W2MoGeSi5 (Cm) / PBEsol / density of states within about 0.2 eV of the Fermi energy: 0.108 states/eV per atom
Ti4HfCN4 (R3m), -2.25% biaxial strain in the (0001) plane, other dimensions held / PET-OMat-S (machine-learned potential) / ΔE vs. the undeformed cell: 20.14 meV atom⁻¹ / average in-plane stress (tensile positive): -14.80 GPa
ScInO3 (R32), +2% biaxial strain in the (0001) plane / PBE / CBM effective mass: 0.32 mₑ
SiO2 (I41/amd) / HSE06 / computed minimum direct band gap: 8.547 eV; vs experimental value: SiO2 (P42/mnm): optical gap 8.75 eV (single crystal, 290 K, optical absorption threshold)
TaMo3S4Se4 (P3m1) / r2SCAN / density of states within about 0.4 eV of the Fermi energy: 0.184 states/eV per atom
B2 MgAg (Pm-3m) / r2SCAN / lattice constant a: 3.299 Å / crystal density: 6.110 g/cm3 / average nearest-neighbor distance ⟨d_NN⟩: 2.857 Å; vs experimental value: a = 3.302 Å (diffraction), density 6.042 g/cm³ (single crystal, 298 K)
Co (Fm-3m) / PBE / average volume per atom: 11.0 Å³/atom; vs experimental value: volume 11.13 Å³/atom (291 K, diffraction)
NbAl2 (Fm-3m) / PET-MAD-S 1.6 (machine-learned potential) / average volume per atom: 19.9 Å³/atom
Ba2HfVS6 (P-3m1) / PET-OMat-S (machine-learned potential) / ΔH_f: -1.57 eV atom⁻¹
ordered In0.5Ga0.5S0.125Se0.875 (P3m1), (0001) biaxial strain, ε = +1.5% / SevenNet-l3i5+D3(BJ) (machine-learned potential) / ΔE vs. the undeformed cell: 3.287 meV atom⁻¹ / average in-plane stress (tensile positive): 1.283 GPa
NiCu2 (I4/mmm), -0.8% biaxial strain in the (001) plane / PET-MAD-S 1.6 (machine-learned potential) / ΔE vs. the undeformed cell: 0.709 meV atom⁻¹ / average in-plane stress (tensile positive): -1.361 GPa
BeGeBi2 (R3m) / rSCAN / density of states within about 0.2 eV of the Fermi energy: 0.124 states/eV per atom
MgZn3O4 (Pmm2) / PET-OMat-S (machine-learned potential) / lowest optical-branch frequency at the BZ center (negative for an imaginary mode): 95.92 cm^-1
FeCu2 (Fm-3m) / PBE / ΔH_f: 0.64 eV atom⁻¹
LaNdBi2 (R-3m), -1.5% biaxial strain in the (0001) plane / PBE / net spin moment: 0.78 Bohr magnetons per atom
BaSrCoO3 (Imm2), at p = 3 GPa / PBE / computed E_g: 0.00 eV
Sc2InAlN4 (Cmmm) / PBE (remark: doubtful) / CBM effective mass: 0.28 mₑ
BaAl2 (Fd-3m) / SevenNet-l3i5 (machine-learned potential) / shear modulus (VRH average): 17.82 GPa / Young's modulus (Voigt–Reuss–Hill average): 47.31 GPa / second-order elastic constant C11: 70.38 GPa / second-order elastic constant C12: 33.41 GPa / second-order elastic constant C44: 17.38 GPa / isotropic Poisson ratio (VRH): 0.328
Pb2BiVO6 (P4/mmm) / PBEsol (remark: not the ground state) / Fermi-level density of states: 0.172 states/eV per atom / spin polarization near E_F: 67.80 %
ordered Hf0.25Zr0.25Ti0.5Re2 (P3m1) / PET-OMat-S (machine-learned potential) / lowest optical-branch frequency at the BZ center (negative for an imaginary mode): 66.21 cm^-1
ordered Ga1.5Al0.5O3 (Cm) / LDA / average volume per atom: 10.0 Å³/atom
Pb3ZnTe4 (Cmmm) / r2SCAN / ΔH_f: -0.39 eV atom⁻¹
ZrTe2 (Pa-3) / r2SCAN / crystal density: 6.264 g/cm3 / average nearest-neighbor distance ⟨d_NN⟩: 2.937 Å / lattice constant a: 7.162 Å / average nearest-neighbor distance at the 6-coordinate Zr site: 2.937 Å; vs experimental value: ZrTe2 (P-3m1): density 6.38 g/cm³
Mg2ScTa (Pmm2), +2.4% biaxial strain in the (001) plane / LDA / average volume per atom: 19.9 Å³/atom
rutile SnO2 (P42/mnm), starting from the Imma phase / PBEsol / ΔH_f: -1.82 eV atom⁻¹; vs experimental value: formation enthalpy -138.8 kcal/mol (rutile)
ordered SrZr0.5Ti0.5O3 (P4mm) / LDA / crystal density: 5.350 g/cm3 / average nearest-neighbor distance ⟨d_NN⟩: 2.084 Å / lattice constant a: 3.967 Å / cell length c: 8.095 Å / average nearest-neighbor distance at the 4-coordinate Sr site: 2.612 Å
Li2SrGa2 (I4/mmm), (001) biaxial strain, ε = +3% / PET-OMat-S (machine-learned potential) (remark: without LO-TO splitting) / highest phonon wavenumber at q = 0 (without LO–TO splitting): 310 cm^-1
IrCo3Si4 (R3) / r2SCAN / shear modulus (VRH average): 108.9 GPa / Young's modulus (Voigt–Reuss–Hill average): 285.1 GPa / second-order elastic constant C11: 387.5 GPa / second-order elastic constant C12: 172.5 GPa / second-order elastic constant C13: 173.1 GPa / second-order elastic constant C33: 431.8 GPa
ordered Sn0.5Ge0.125Si0.375 (Pmm2) / PET-OMat-S (machine-learned potential) / average volume per atom: 28.3 Å³/atom
cubic perovskite CsCdF3 (Pm-3m), +3.6% shear deformation between [001] and [110] / SevenNet-0 (machine-learned potential) / ΔE vs. the undeformed cell: 1.550 meV atom⁻¹ / shear stress τ: 0.724 GPa
ZnS (P63mc), initial space group P63mc, form 1 / MACE-MPA-0+D3(BJ) (machine-learned potential) / ΔH_f: -0.87 eV atom⁻¹; vs experimental value: ZnS (phase not stated): formation enthalpy -48.5 kcal/mol (298 K)
Pr3CdC (Pm-3m) / r2SCAN / net spin moment: 1.55 Bohr magnetons per atom